compound, space group, system, theory, remark, result, expt.
zinc-blende GaP, F-43m, "neutral Ga vacancy, 32-atom cell", PBEsol+D3, "doubtful: the moment doesn't fit the electron count, so bands are partly filled on this k-mesh", calculated largest energy gap near the Fermi level 1.204 eV; calculated E_LUMO − E_HOMO 0.000 eV, "undoped GaP (zinc blende, F-43m): band gap = 2.34 eV (10 K)"
Mg2ZnCl6, -, freestanding sheet, HSE06@PBE, -, calculated largest energy gap near the Fermi level 6.260 eV; calculated E_LUMO − E_HOMO 6.260 eV, -
ordered W0.25Mo0.75S1.25Se0.75, No. 6, "Bi_Se (next to 3 Mo), sublattice concentration 1/6", HSEsol, -, calculated largest energy gap near the Fermi level 0.958 eV; calculated E_LUMO − E_HOMO 0.000 eV, -
lithium orthosilicate, No. 2, "neutral V_Li (site 1 of 4), 54-atom supercell", DFT-PBE, -, calculated largest energy gap near the Fermi level 4.823 eV; calculated E_LUMO − E_HOMO 0.000 eV, -
6H-SiC, P63mc, -, DFT-HSE06, -, calculated largest energy gap near the Fermi level 2.943 eV; calculated E_LUMO − E_HOMO 2.943 eV, band gap = 3.02 eV (6H)
ReO3-type tungsten trioxide, -, "neutral V_O, 32-atom supercell", DFT-HSE06, -, calculated largest energy gap near the Fermi level 1.177 eV; calculated E_LUMO − E_HOMO 0.000 eV, "undoped WO3 (monoclinic, P21/c): band gap = 2.8 eV"
KNaLi2Se2, P4mm, "P substituting for Se (site 1 of 2), under +1% of biaxial strain in the (001) plane, 25% P", DFT-HSE06, -, calculated largest energy gap near the Fermi level 1.871 eV; calculated E_LUMO − E_HOMO 0.000 eV; total magnetization of the cell 1 μB; maximum local spin moment 0.331 μB, -
BiSbSeTe2, -, "Mg_Bi in a sheet, sublattice concentration 1/4", DFT-PBEsol, -, calculated largest energy gap near the Fermi level 0.687 eV; calculated E_LUMO − E_HOMO 0.000 eV, -
Na3AgS2, No. 72, "neutral V_S, 24-atom supercell", DFT-r2SCAN, -, calculated largest energy gap near the Fermi level 1.487 eV; calculated E_LUMO − E_HOMO 1.487 eV, -
zincblende indium phosphide, No. 216, "neutral Li_i, 32-atom supercell", DFT (LDA), -, calculated largest energy gap near the Fermi level 0.445 eV; calculated E_LUMO − E_HOMO 0.000 eV, undoped InP (F-43m): band gap = 1.35 eV (300 K)
Ge3STe2, No. 8, -, SCAN, -, calculated largest energy gap near the Fermi level 0.466 eV; calculated E_LUMO − E_HOMO 0.466 eV, -
ordered Sn0.2Si0.8C, No. 156, "N_C (site 4 of 5), sublattice concentration 1/15", DFT-PBEsol, -, calculated largest energy gap near the Fermi level 0.384 eV; calculated E_LUMO − E_HOMO 0.000 eV, -
beta-Si3N4, P63/m, "O substituting for N (site 2 of 2), 1 in 16", DFT (LDA), -, calculated largest energy gap near the Fermi level 3.945 eV; calculated E_LUMO − E_HOMO 0.000 eV, "undoped Si3N4 (c (cubic), Fd-3m): band gap = 4.8 eV"
rocksalt barium sulfide, -, "neutral V_S, 32-atom supercell", r2SCANh, "doubtful: the k-mesh, or the interpolation on it, may be too coarse", calculated largest energy gap near the Fermi level 1.526 eV; total magnetization of the cell 2 μB, "undoped BaS (rock salt, Fm-3m): band gap = 3.78 eV (indirect)"
ordered PbZr0.5Ti0.5O3, No. 6, "neutral V_Pb, 30-atom supercell", HSEsol, doubtful, calculated largest energy gap near the Fermi level 2.058 eV, -
Zr2MoWO10, Cm, "N substituting for O (site 7 of 8), 10% N", DFT-PBEsol, -, calculated largest energy gap near the Fermi level 0.395 eV; calculated E_LUMO − E_HOMO 0.395 eV, -
ordered Ga0.75Al0.25N, No. 6, -, DFT-PBEsol, -, calculated largest energy gap near the Fermi level 2.384 eV; calculated E_LUMO − E_HOMO 2.384 eV, "Ga0.75Al0.25N (alloy): optical gap = 4.2 eV (film, nanostructure, 10 K, approximate absorption edge, waveguide layer in GaN quantum dot heterostructure, photoluminescence excitation)"
titanium dioxide-B, -, "N_O (site 3 of 4), N doping level: 3.12%", BLYP, -, calculated largest energy gap near the Fermi level 1.333 eV; calculated E_LUMO − E_HOMO 0.609 eV, "TiO2 (TiO2 (B), C2/m): band gap = 3.0 eV (n-type)"
CaZn3O4, No. 38, -, DFT-PBEsol, -, calculated largest energy gap near the Fermi level 1.228 eV; calculated E_LUMO − E_HOMO 1.228 eV, -
ordered Mg0.6Zn0.4O, No. 139, "neutral V_Zn, 50-atom supercell", r2SCAN0+D4, "doubtful: the moment doesn't fit the electron count, so bands are partly filled on this k-mesh", calculated largest energy gap near the Fermi level 4.637 eV; calculated E_LUMO − E_HOMO 0.000 eV; total magnetization of the cell 1 μB; maximum local spin moment 0.180 μB, -
Cd3Zn3S5Se, P3m1, -, mBJ, -, calculated largest energy gap near the Fermi level 2.711 eV; calculated E_LUMO − E_HOMO 2.711 eV, -
ordered In0.5Ga0.5Se, No. 160, "neutral In_Ga, 28-atom supercell", HSE06@PBE, -, calculated largest energy gap near the Fermi level 1.183 eV; calculated E_LUMO − E_HOMO 1.183 eV, -
ordered BiSbSe0.5Te2.5, No. 8, "Sn_Bi (site 1 of 2), sublattice concentration 1/6", r2SCAN+D3(BJ), -, calculated largest energy gap near the Fermi level 0.411 eV; calculated E_LUMO − E_HOMO 0.000 eV, -
ordered MoSe1.5Te0.5, No. 25, -, HSE06@PBE, -, calculated largest energy gap near the Fermi level 1.117 eV; calculated E_LUMO − E_HOMO 1.117 eV, "MoSe1.5Te0.5 (alloy, P63/mmc): optical gap = 1.42 eV (1 layer, photoluminescence peak)"